DFT results

Q: What does optB88-vdW give for tantalum digermanide (I4/mmm, No. 139)?
A: The formation enthalpy is 0.0 eV atom⁻¹.

Q: What does GGA-PBEsol give for the lanthanum nitride La2N (P4/mmm, No. 123)?
A: The mean atomic volume is 23 Å3/atom.

Q: What does HSE12 give for Al4NPAs2 (Pm, No. 6)?
A: The theoretical direct gap E_g,dir is 0.693 eV.

Q: What does HSE give for ordered Mg0.75Zn0.25O (Pm, No. 6)?
A: The formation enthalpy is -2.5 eV atom⁻¹.

Task: estimate the rSCAN result for RuRh3 intermetallic (Pmmm, No. 47).
Answer: theoretical E_g 0.0 eV

Q: What does PBEsol on HSE06 bands + spin-orbit coupling give for ordered Mg0.5Zn0.5O (R3m, No. 160) (biaxial ε_∥ = +2.4%, (10-10) plane)?
A: The electron mobility averaged over all directions at 300 K is 237.2 cm²/Vs, the mean mobility of electrons parallel to the strained plane at T = 300 K is 244.2 cm²/Vs and the μ_e at 300 K (⊥ strained plane) is 223.0 cm²/Vs.

Q: What does BEEF-vdW give for strontium aluminum niobate (I4/m, No. 87) (remark: doubtful; without LO-TO splitting)?
A: The ω_max(Γ) is 804 cm^-1.

Task: estimate the r²SCAN result for PtCuAl2 (I-4m2).
Answer: ab-plane ρ × λ 12.42 10⁻¹⁶ Ω m² and product of resistivity and electron mean free path along the c direction 21.32 10⁻¹⁶ Ω m²

Task: estimate the r²SCAN result for Al5C3N (P63mc, No. 186).
Answer: lowest zone-center optical phonon frequency (negative if imaginary) 84.45 cm^-1, average high-frequency dielectric constant 6.477 and n_∞ (orientational average) 2.545

Q: What does rev-vdW-DF2 give for cinnabar (HgS) (P3221) (-0.75% uniaxial strain along [0001])?
A: The strain energy is 0.167 meV atom⁻¹ and the uniaxial stress σ (positive in tension) is -0.274 GPa.

Task: estimate the mBJ result for PtSO4 (I-4).
Answer: electron effective mass m* 3.61 m_0

Q: What does HISS give for TaPtAl2 (Cmmm)?
A: The density of states N(E) averaged over approximately E_F ± 0.4 eV is 0.351 states/eV per atom.

Q: What does GGA-PBEsol give for HgCd3S3Se (P3m1, No. 156)?
A: The formation enthalpy is -0.5 eV atom⁻¹.

Task: estimate the OFR2 result for the lithium copper scandium selenide LiCuSc2Se4 (I-42m, No. 121).
Answer: mean atomic volume 25 Å3/atom

Task: estimate the HISS+SOC result for Ca4LaY3Zn4 intermetallic (Cm, No. 8).
Answer: density of states N(E) averaged over approximately E_F ± 0.4 eV 0.713 states/eV per atom and enthalpy of mixing ΔH_mix from the I4mm end members CaLaZn and CaYZn 6.322 meV atom⁻¹

Task: estimate the PET-OMat-S (machine-learned potential) result for CrMoAu10 intermetallic (C2/m, No. 12).
Answer: mean atomic volume 17 Å3/atom

Task: estimate the r²SCAN result for Bi2Ba2O2Se3 (C2/m, No. 12).
Answer: mean atomic volume 27 Å3/atom
In the lab, Bi2Ba2O2Se3 (P21/c) shows a volume of 26.45 Å³/atom (295 K, diffraction).

Task: estimate the GGA-PBEsol result for the indium aluminum oxide InAlO3 (P21/m, No. 11).
Answer: Debye temperature (elastic) 508.1 K

Task: estimate the DFT-LDA result for Al4Ga2P3Sb3 (P-4m2, No. 115).
Answer: formation enthalpy -0.3 eV atom⁻¹

Q: What does HISS give for the copper silver germanide Cu4Ag4Ge (I4/mmm, No. 139) (remark: doubtful)?
A: The density of states N(E) averaged over approximately E_F ± 0.2 eV is 0.194 states/eV per atom.

Q: What does v2-sregTM give for the tantalum niobium tungsten silicide TaNbWSi6 (Fmm2, No. 42)?
A: The density of states N(E) averaged over approximately E_F ± 0.2 eV is 0.257 states/eV per atom.

Q: What does PBE0-1/3+SOC give for Zn3Te2Cl2 (I213)?
A: The theoretical direct gap E_g,dir is 3.671 eV, the Hill-averaged shear modulus G_H is 7.27 GPa, the Young's modulus E in the Hill approximation is 20.06 GPa, the elastic stiffness c11 is 30.49 GPa, the elastic stiffness c12 is 26.80 GPa and the elastic stiffness c44 is 16.41 GPa.

Q: What does PET-OMat-S (machine-learned potential) give for Sr4SiGeO8 (F222, No. 22)?
A: The mean atomic volume is 16 Å3/atom.

Q: What does MACE-MPA-0 (machine-learned potential) give for NbMoAgAl5 intermetallic (Pmm2, No. 25)?
A: The lowest zone-center optical phonon frequency (negative if imaginary) is 103.7 cm^-1.